DFT results

Formula & Space group & Case & Functional & Remark & Result & expt. \\
\hline
SnPtS$_4$ & P$\bar{3}$m1 & - & r2SCAN+rVV10 & - & E$_f$ -0.55 eV per atom & - \\
CdZnSeS & Pmm2 & -2% biaxial strain in the (001) plane & GW (G0W0 from PBE) & - & theoretical E$_g$^dir 1.598 eV & Cd0.5Zn0.5S0.5Se0.5 (wurtzite, P63mc): band gap = 2.43 eV (film, 300 K, optical transmission) \\
Na6ZnCd2 & C2/m & - & PBE & - & density of states within about 0.2 eV of the Fermi energy 0.480 states/eV per atom; Voigt–Reuss–Hill shear modulus 6.40 GPa; modulus of elasticity (Hill average) 17.02 GPa; ν$_{VRH}$ 0.330; longitudinal wave velocity of the polycrystalline aggregate 3.032 km s⁻¹; isotropic aggregate V$_S$ 1.527 km s⁻¹ & - \\
NiSnAs2 & R3m & +1% uniaxial strain along [11-20] & PET-OMAD-S (machine-learned potential) & - & energy relative to the unstrained structure 0.367 meV per atom; σ$_{uniaxial}$ (tensile > 0) 0.506 GPa & - \\
SnBiF & P$\bar{6}$m2 & on the lattice of SnSbF & r2SCAN & - & theoretical energy gap 0.00 eV & - \\
Pb$_2$Al & I4/mmm & on the lattice of Sn2Al & LDA & - & density of states within about 0.2 eV of the Fermi energy 0.544 states/eV per atom & - \\
SrZrO$_3$ & Cmcm & -1.5% biaxial strain in the (001) plane & rigid-ion Morse (force field) & - & atomic volume 13.8 Å3/atom & unstrained SrZrO3 (Pnma): volume = 13.79 Å³/atom (diffraction) \\
CuGaBTe4 & I-4 & - & PBEsol & doubtful: it includes the strain energy of another functional's geometry & E$_f$ 0.02 eV per atom & - \\
VSnS4 & Cmmm & - & PET-OMat-S (machine-learned potential) & - & bulk modulus K 77 GPa & - \\
LaNi$_2$Ge$_2$ & I4/mmm & - & WC & - & density of states within about 0.2 eV of the Fermi energy 0.787 states/eV per atom & - \\
In$_3$GaP$_2$As$_2$ & Pmm2 & - & PBEsol & - & E$_f$ -0.22 eV per atom & - \\
Sr2BiTaO6 & Pmm2 & on the lattice of Ca2BiTaO6 & PBE0 & - & theoretical E$_g$^dir 3.777 eV & - \\
K$_2$AuInCl$_6$ & Fm$\bar{3}$m & - & PBEsol & - & E$_f$ -1.23 eV per atom & - \\
Mg3Zn2Se5 & Immm & - & rSCAN & doubtful: it includes the strain energy of another functional's geometry & E$_f$ -1.07 eV per atom & - \\
Fe$_3$CoB$_4$ & Pm & +2% uniaxial strain along [001] & r2SCAN & - & magnetization M 0.67 Bohr magnetons per atom & - \\
KTlCl$_2$ & P$\bar{3}$m1 & on the lattice of KTlBr2 & PBEsol & - & lowest zone-center optical phonon frequency (negative if imaginary) 15.56 cm-1; one-third of the trace of the high-frequency dielectric tensor 3.007; polarization-averaged long-wavelength refractive index 1.734; optical anisotropy Δn (n$_e$ − n$_o$) -0.017 & - \\